Calculated properties

* platinum (No. 225): LAK longitudinal sound speed cl 3.89 km s⁻¹, speed of sound (shear) 1.89 km s⁻¹, Debye temperature 250 K; vs measured: longitudinal speed of sound 3.96 km/s (polycrystal, 293 K), transverse speed of sound 1730 m/s (293 K), Debye temperature 240 K (fcc)
* perovskite samarium chromite: optB86b-vdW longitudinal sound speed cl 6.54 km s⁻¹, speed of sound (shear) 3.53 km s⁻¹, Debye temperature 521 K
* AsCNb2 MAX phase: SCAN longitudinal sound speed cl 7.00 km s⁻¹, speed of sound (shear) 4.04 km s⁻¹, Debye temperature 547 K; vs measured: Debye temperature 520 K (211 MAX phase, calorimetric)
* α-calcium fluoride: vdW-DF2 longitudinal sound speed cl 6.60 km s⁻¹, speed of sound (shear) 3.58 km s⁻¹, Debye temperature 487 K; vs measured: longitudinal speed of sound 6.68 km/s (fluorite), transverse speed of sound 3.68 km/s (273.1 K, Hill average of single-crystal constants), Debye temperature 470 K (calorimetric, fit at T near theta/2)
* rock-salt NaCl (Fm-3m): MS2 longitudinal sound speed cl 4.87 km s⁻¹, speed of sound (shear) 2.83 km s⁻¹, Debye temperature 333 K; vs measured: longitudinal speed of sound 4.53 km/s (298 K), transverse speed of sound 2.63 km/s (halite, isotropic polycrystalline average), Debye temperature 280 K (calorimetric, Debye fit near T = 0.3 theta)
* B1 rubidium fluoride: r2SCAN+D3 longitudinal sound speed cl 3.61 km s⁻¹, speed of sound (shear) 1.92 km s⁻¹, Debye temperature 220 K; vs measured: longitudinal speed of sound 3.42 km/s (rock salt, polycrystal), transverse speed of sound 1.82 km/s (rock salt, polycrystal), Debye temperature 221 K (rocksalt, calorimetric, low-temperature limit)
* In3Ru (No. 136): PBEsol longitudinal sound speed cl 4.48 km s⁻¹, speed of sound (shear) 2.53 km s⁻¹, Debye temperature 297 K; vs measured: Debye temperature 258 K (single crystal, calorimetric, specific heat)
* potassium (No. 229): revPBE longitudinal sound speed cl 2.39 km s⁻¹, speed of sound (shear) 1.18 km s⁻¹, Debye temperature 85.0 K; vs measured: longitudinal speed of sound 2600 m/s, transverse speed of sound 1230 m/s (at 12 MHz), Debye temperature 100 K (bcc, 298 K)
* EuO (Fm-3m): BLYP longitudinal sound speed cl 4.49 km s⁻¹, speed of sound (shear) 2.66 km s⁻¹, Debye temperature 341 K; vs measured: Debye temperature 350 K
* Sr (Fm-3m): revPBE+D3 longitudinal sound speed cl 2.73 km s⁻¹, speed of sound (shear) 1.57 km s⁻¹, Debye temperature 127 K; vs measured: longitudinal speed of sound 2780 m/s, or 2.78 km/s (293 K), transverse speed of sound 1.45 km/s, Debye temperature 147 K (0 K, calorimetric)
* B2 FeTi: revPBE+D3 longitudinal sound speed cl 7.21 km s⁻¹, speed of sound (shear) 4.03 km s⁻¹, Debye temperature 576 K; vs measured: Debye temperature 529 K (CsCl type, Mossbauer lattice temperature from 78-295 K slope, bare Fe atom mass assumed, 57Fe Mossbauer recoil-free fraction)
* tetragonal TlInTe2 (I4/mcm): SCAN longitudinal sound speed cl 2.45 km s⁻¹, speed of sound (shear) 1.38 km s⁻¹, Debye temperature 141 K; vs measured: Debye temperature 148 K (TlSe type)
* A15 IrV3 (No. 223): vdW-DF2 longitudinal sound speed cl 5.88 km s⁻¹, speed of sound (shear) 3.21 km s⁻¹, Debye temperature 435 K; vs measured: Debye temperature 460 K (A15)
* Ba2Cl2Cu3O4 (No. 139): rVV10 longitudinal sound speed cl 4.24 km s⁻¹, speed of sound (shear) 2.18 km s⁻¹, Debye temperature 251 K
* AlGeNa (No. 129): RPBE longitudinal sound speed cl 4.45 km s⁻¹, speed of sound (shear) 2.53 km s⁻¹, Debye temperature 296 K
* half-Heusler TiNiSn (F-43m): r2SCAN+D3 longitudinal sound speed cl 5.80 km s⁻¹, speed of sound (shear) 3.28 km s⁻¹, Debye temperature 423 K; vs measured: Debye temperature 417 K (calorimetric, low-temperature specific heat)
* tetraindium triselenide (No. 58): PBEsol longitudinal sound speed cl 3.09 km s⁻¹, speed of sound (shear) 1.70 km s⁻¹, Debye temperature 186 K; vs measured: longitudinal speed of sound 3.15 km/s (polycrystal, ultrasonic measurement), transverse speed of sound 1.81 km/s (polycrystal, ultrasonic measurement), Debye temperature 198 K (from elastic constants, ultrasonic pulse-echo)
* lutetium nickel borocarbide (No. 139): rev-vdW-DF2 longitudinal sound speed cl 5.87 km s⁻¹, speed of sound (shear) 2.96 km s⁻¹, Debye temperature 446 K; vs measured: Debye temperature 409 K (single crystal, 77 K, from elastic constants, from ultrasonic single-crystal elastic constants)
* trirutile nickel tantalate: rVV10 longitudinal sound speed cl 6.08 km s⁻¹, speed of sound (shear) 3.21 km s⁻¹, Debye temperature 460 K
* rock-salt sodium bromide: PBEsol longitudinal sound speed cl 3.39 km s⁻¹, speed of sound (shear) 1.93 km s⁻¹, Debye temperature 213 K; vs measured: longitudinal speed of sound 3.33 km/s (NaCl structure, polycrystal, derived from elastic constants and density, VRH average), transverse speed of sound 1.928 km/s (rock salt, 298 K, Hill average of single-crystal elastic constants, ultrasonic pulse), Debye temperature 224 K (NaCl structure, from elastic constants, near 0 K)
* ε-iron monosilicide (No. 198): r²SCAN longitudinal sound speed cl 7.70 km s⁻¹, speed of sound (shear) 4.60 km s⁻¹, Debye temperature 682 K; vs measured: Debye temperature 680 K (B20, from elastic constants)
* perovskite neodymium gallate: revPBE+D3 longitudinal sound speed cl 6.09 km s⁻¹, speed of sound (shear) 3.29 km s⁻¹, Debye temperature 479 K; vs measured: Debye temperature 514.2 K (77 K, from elastic constants, ultrasonic elastic constants)
* rock-salt zirconium carbide: r2SCAN+D3 longitudinal sound speed cl 8.42 km s⁻¹, speed of sound (shear) 5.15 km s⁻¹, Debye temperature 721 K; vs measured: longitudinal speed of sound 8.24 km/s (298 K), Debye temperature 617 K (NaCl type, 298 K, diffraction, X-ray Debye-Waller factors)
* orpiment (As2S3) (P21/c): r2SCAN+D4 longitudinal sound speed cl 3.25 km s⁻¹, speed of sound (shear) 1.93 km s⁻¹, Debye temperature 200 K; vs measured: As2S3 (amorphous): longitudinal speed of sound 2.6 km/s (298 K), transverse speed of sound 1.49 km/s (290 K), Debye temperature 165 K (low-temperature limit)
* rock-salt RbBr (Fm-3m): revPBE longitudinal sound speed cl 2.36 km s⁻¹, speed of sound (shear) 1.36 km s⁻¹, Debye temperature 123 K; vs measured: longitudinal speed of sound 2.58 km/s (298 K), transverse speed of sound 1.382 km/s (NaCl structure, polycrystal, derived from elastic constants and density, VRH average), Debye temperature 130 K (measured at about half the Debye temperature)
* tetradymite-type Sb2SeTe2: rev-vdW-DF2 longitudinal sound speed cl 3.18 km s⁻¹, speed of sound (shear) 1.87 km s⁻¹, Debye temperature 190 K
* V2CAs (P63/mmc): PBE+D3 longitudinal sound speed cl 7.59 km s⁻¹, speed of sound (shear) 4.36 km s⁻¹, Debye temperature 633 K; vs measured: Debye temperature 444 K (211 MAX phase, calorimetric)
* cubic magnesium germanide: r²SCAN longitudinal sound speed cl 6.28 km s⁻¹, speed of sound (shear) 4.00 km s⁻¹, Debye temperature 472 K; vs measured: Debye temperature 488 K
* bcc tungsten: revTPSS longitudinal sound speed cl 5.34 km s⁻¹, speed of sound (shear) 2.92 km s⁻¹, Debye temperature 388 K; vs measured: longitudinal speed of sound 5220 m/s (298 K, annealed), transverse speed of sound 2887 m/s (293 K, annealed), Debye temperature 310 K (3-layer polytype, calorimetric, Debye curve fitted where Cm = half of 3R)
* zinc-blende indium phosphide (No. 216): PBE+D3 longitudinal sound speed cl 4.75 km s⁻¹, speed of sound (shear) 2.57 km s⁻¹, Debye temperature 287 K; vs measured: longitudinal speed of sound 5.13 km/s, transverse speed of sound 3.1 km/s, Debye temperature 412 K (sphalerite, 140 K, calorimetric, from heat capacity at the stated temperature)
* Laves phase Bi2Cs (No. 227): SCAN longitudinal sound speed cl 2.48 km s⁻¹, speed of sound (shear) 1.25 km s⁻¹, Debye temperature 124 K; vs measured: Debye temperature 123 K (single crystal, calorimetric, low-temperature specific heat)
* CsCl-type CdTm: SCAN longitudinal sound speed cl 3.42 km s⁻¹, speed of sound (shear) 1.85 km s⁻¹, Debye temperature 207 K